DFT results

Within PBEsol, Sr2PtAl (space group R3m) is found to have a lowest q = 0 optical phonon frequency ν_opt (minus sign if imaginary) of 70.02 cm⁻¹.
Within LDA, Co2Si3Ge (space group Pn-3m) is found to have an average volume per atom of 13 Å3/atom.
Within PET-OMat-S (machine-learned potential), In2Al3As3Bi2 (space group R3m) is found to have a formation energy per atom of -0.1 eV/atom.
Within SevenNet-l3i5 (machine-learned potential), monoclinic aluminum niobate (space group #12) (+1.5% [010] uniaxial strain) is found to have a strain energy per atom of 1.938 meV per atom and a uniaxial stress σ (positive in tension) of 3.384 GPa.
rhombohedral Au3SeTaTe3 (space group #160) was studied in optB88-vdW, where its conduction-band effective mass equals 0.23 m_e.
tetragonal AuTa4 (space group #87) was studied in RPA@r²SCAN, where its formation energy per atom equals 0.0 eV/atom.
rhombohedral BaS2Zn (space group #166) was studied in rMS-RPBEl, where its formation energy per atom equals -1.3 eV/atom.
trigonal C4TaV2W (space group #156) was studied in r²SCAN+SOC, where its D(E) averaged from about 0.2 eV below to about 0.2 eV above E_F equals 0.765 states/eV per atom.
tetragonal Ag4CoNi (space group #123) was studied in MACE-MPA-0 (machine-learned potential) (remark: without LO-TO splitting), where its highest phonon wavenumber at q = 0 (without LO–TO splitting) equals 182 cm⁻¹.
As measured, Ta2O5 (Pmmm) at ambient pressure has a volume of 12.73 Å³/atom (diffraction). B-tantalum pentoxide (at 9 GPa) was studied in PBEsol, where its average volume per atom equals 11 Å3/atom.
Within SCAN+rVV10, orthorhombic Cl3FRb2V (space group #71) (remark: not the ground state; doubtful: it includes the strain energy of another functional's geometry) is found to have a formation energy per atom of -2.3 eV/atom.
Within r²SCAN+D4, 3R-silver aluminate (under biaxial strain of +0.8% in the (10-10) plane) is found to have a total (electronic + ionic) dielectric constant of 10.
tetragonal FeNi2Y3 (space group #123) was studied in HSE06, where its calculated energy band gap equals 0.0 eV.
As measured, WF5 (C2/m) has a formation enthalpy of -1457 kJ/mol (alkaline hydrolysis calorimetry). Within r²SCAN+rVV10, monoclinic WF5 (tungsten pentafluoride) (space group #15) is found to have a formation energy per atom of -2.7 eV/atom.
HfGeO4 (space group Cmmm) (at 20 GPa) was studied in HSE06, where its calculated energy band gap equals 3.8 eV.
trigonal BiCsF6Pb (space group #149) was studied in PET-MAD-S 1.6 (machine-learned potential), where its average volume per atom equals 25 Å3/atom.